Computed values

| Crystal | Symmetry | expt. | Functional | Bulk modulus K [GPa] |
|---|---|---|---|---|
| delta-SrSiO$_{3}$ | - | SrSiO3 (Pm-3m): bulk modulus 211 GPa (diamond-anvil cell P-V data) | r2SCAN | 74 |
| NaMn$_{2}$FeO$_{6}$ | #62 | - | r2SCAN+U | 151 |
| Pd$_{6}$AuAl | #12 | - | r2SCAN | 178 |
| SrLuGa$_{3}$S$_{7}$ | #159 | - | r2SCAN+rVV10 | 49 |
| Sc3HfZrCN4 | R3m | - | r2SCAN | 229 |
| CsHf$_{12}$B$_{16}$Bi$_{7}$ | #156 | - | r2SCAN | 53 |
| TlInTeO$_{6}$ | #150 | - | r2SCAN+rVV10 | 152 |
| Sr3Ca3CuNi4O15 | P1 | - | r2SCAN | 112 |